Simulation summary

| crystal | symmetry | system | expt. | theory | result |
|---|---|---|---|---|---|
| Y$_{4}$C$_{2}$PI | R-3m | - | - | r²SCAN+rVV10 | average volume per atom 21.3 A^3/atom |
| −1.3% strained Pd(111) with a surface layer of Rh and a subsurface layer of Ir | - | - | - | PBE | d-band center relative to the Fermi level -2.02 eV; lowest exchange energy E$_{ex}$ with the second layer -0.02 eV; deviation of OH above the scaling line -0.19 eV; overpotential for ORR 1.59 V |
| LuInO$_{3}$ | R-3 | - | - | r²SCAN | total magnetic moment per atom 0.00 Bohr magnetons per atom |
| BiZnO2Cl | Pmmn | - | - | r²SCAN+D4 | formation energy from the elements -1.28 eV/atom |
| threefold vacancy in HfO2 at Δμ(O) = −2 eV | - | - | - | HSE06 | energy depth of the first captured electron 2.10 eV; ionic relaxation energy for the first excess electron 1.28 eV; optical ionisation energy of the first captured electron 3.38 eV; U (correlation energy) 0.515 eV; E$_{bind}$ 0.000 eV |
| tungsten trioxide (WO$_{3}$) | P2$_{1}$/c | - | WO3 (phase not stated): band gap = 2.8 eV (indirect, approximate) | G₀W₀@r²SCAN | computed fundamental band gap from G₀W₀ 3.39 eV |
| ScAlO3 | R3c | - | - | r²SCAN | electronic contribution to the dielectric constant from r2SCAN 3.91 |
| ZrSiTe | I4/mmm | - | ZrSiTe (P4/nmm): volume = 21.66 Å³/atom (295 K, diffraction) | r²SCAN+rVV10 | average volume per atom 22.9 A^3/atom |
| 2H-AuAlO$_{2}$ | - | (10-10) surface plane, against: TiO2 | - | HSE06, with the vacuum from r²SCAN | HSE06 ionisation potential (IP) 5.51 eV; HSE06 electron affinity 3.73 eV |
| BaPbTe$_{2}$ | R-3m | - | - | r²SCAN+rVV10 | formation energy from the elements -1.27 eV/atom |
| Al2O3: α-Al2O3 with 1 C, 2 O and 2 H added, and 1 Al removed, in charge state −1, structure 1027c6 | - | - | - | PBEsol | energy difference ΔE with respect to the starting configuration -2.84 eV |
| CaMg$_{2}$Al$_{20}$ | P4/nmm | compare: mixture | - | PBEsol against the same mixture | ΔE vs. competing-phase mixture (PBEsol) 23 meV per atom |
| tetragonal Rb2PdI4 | No. 123 | - | - | the study of doping limits (r²SCAN+rVV10, against HSE06's band edges) | upper limit of the Fermi level under n-type doping, measured down from the CBM 0.19 eV; E$_{pin}$(p-type) − E$_{VBM}$ 0.50 eV; min(n-type doping limit below CBM, p-type doping limit above VBM) 0.19 eV |
| Ba$_{2}$Pt$_{2}$Cd | Immm | - | - | PBE | total magnetic moment per atom 0.00 Bohr magnetons per atom |
| Ca$_{3}$Ga$_{2}$N$_{4}$ | C2/c | - | - | r²SCAN | average volume per atom 13.6 A^3/atom |
| cadmium pyrophosphate (Cd$_{2}$P$_{2}$O$_{7}$) | C2/m | - | Cd2P2O7 (P-1): volume = 12.12 Å³/atom (292 K, diffraction) | r²SCAN | average volume per atom 12.5 A^3/atom |